crystal & space group & case & functional & remark & result & measured \\
\hline
rock-salt LiCl & Fm-3m & - & r2SCAN+D3(BJ) & - & calculated min. direct gap 7.666 eV & band gap = 9.4 eV (rock salt, mostly low-temperature values) \\
hexagonal Ni6Ge2Si & P-6, no. 174 & - & DFT-PBEsol & - & electronic density of states near the Fermi level (within about 0.2 eV) 0.410 states/eV per atom & - \\
Pb3CdTe4 & Imma & -0.8% biaxial strain in the (100) plane & GFN1-xTB (tight binding) & - & strain energy 2.574 meV/atom; average in-plane stress (tensile positive) -1.878 GPa & - \\
2H-SnS2 & P-3m1 & +1.8% shear strain between [1-100] and [0001] & PBE+D3(BJ) & - & avg. NN distance r_NN 2.578 Å; shortest S–neighbor distance in the first coordination shell 2.578 Å; largest S–ligand distance in the first coordination shell 2.584 Å & - \\
trigonal ZrTaS3Te & P3m1, no. 156 & - & r2SCAN+D3(BJ)-ATM & - & ΔH_f -1.21 eV per atom & - \\
tetragonal TaTiBa2O6 & P4/mmm, no. 123 & under biaxial strain of -1% in the (001) plane & SevenNet-l3i5 (machine-learned potential) & - & volume 13.6 Å3/atom & - \\
rhombohedral Zr4WC5 & R-3m, no. 166 & - & MACE-MPA-0 (machine-learned potential) & - & ΔH_f -0.69 eV per atom & - \\
rhombohedral AlInO3 & R32, no. 155 & - & DFT-PBE & without LO-TO splitting & highest Γ-point phonon frequency 651 cm^-1 & - \\
Cd3MgSn2O8 & Pm & +2% biaxial strain in the (100) plane, other dimensions held & SevenNet-l3i5 (machine-learned potential) & - & strain energy 8.869 meV/atom; average in-plane stress (tensile positive) 5.240 GPa & - \\
MnWB2 & Amm2 & - & DFT-PBEsol & - & volume 9.3 Å3/atom & - \\
monoclinic ordered WSe1.5S0.5 & Cm, no. 8 & under biaxial strain of +1.5% in the (100) plane & PBE+D3(BJ) & - & direction-averaged hole mass m_h (harmonic mean) 0.707 m_e; strain energy 6.291 meV/atom; average in-plane stress (tensile positive) 3.482 GPa & - \\
trigonal Zn6S5Se & P3m1, no. 156 & - & Stillinger-Weber (force field) & - & volume 20.3 Å3/atom & - \\
corundum-type dititanium trioxide & R-3c, no. 167 & under biaxial strain of +0.5% in the (10-10) plane & MACE-MPA-0 (machine-learned potential) & - & volume 10.6 Å3/atom & unstrained Ti2O3 (R-3c): volume = 10.53 Å³/atom (diffraction) \\
rhombohedral ordered Ge0.5Sn2.5C & R3m, no. 160 & - & DFT-PBE & - & electronic density of states near the Fermi level (within about 0.2 eV) 0.324 states/eV per atom & - \\
K2BaGeO4 & I-4 & at 12 GPa & AM05 & - & conduction-band effective mass 0.42 m_e & - \\
hexagonal ordered ZrTa1.5Nb0.5N3 & P-6m2, no. 187 & - & DFT (r2SCAN) & - & volume 11.0 Å3/atom & - \\
CoPt7Ni6 & C2/m & - & EAM (force field) & without LO-TO splitting & highest Γ-point phonon frequency 245 cm^-1 & - \\
BaAl2TiO6 & P4/mmm & on the lattice of SrAl2TiO6 & DFT (r2SCAN) & - & direction-averaged hole mass m_h (harmonic mean) 1.750 m_e & - \\
ordered In0.5Ga0.5Se & - & 2D sheet, in-plane ε_xx = ε_yy = +0.75% & DFT (r2SCAN) & - & conduction-band effective mass 0.17 m_e & - \\
tetragonal ordered In0.5Ga0.5Te & I4/mcm, no. 140 & +2.4% uniaxial strain parallel to [001] & DFT-PBE & - & strain energy 2.696 meV/atom; uniaxial stress σ (positive in tension) 1.227 GPa & - \\
Tl2PbGeTe2 & - & 2D sheet, uniaxial Δa/a_0 = +1.2%, with a the shortest lattice vector & DFT-PBEsol & - & strain energy 0.583 meV/atom; in-plane uniaxial stress (+ tensile, − compressive) 0.646 N/m & - \\
monoclinic ordered PdGe0.25Si0.75 & P2_1/m, no. 11 & - & DFT-PBEsol & - & electronic density of states near the Fermi level (within about 0.4 eV) 0.269 states/eV per atom & - \\
cubic AlCuRu & F-43m, no. 216 & under biaxial strain of -1.5% in the (111) plane & DFT-PBE & - & strain energy 1.975 meV/atom; average in-plane stress (tensile positive) -1.382 GPa & - \\
trigonal ordered Ge0.75Sn0.25 & P-3m1, no. 164 & under biaxial strain of +0.8% in the (0001) plane & DFT-PBEsol & - & volume 26.0 Å3/atom & - \\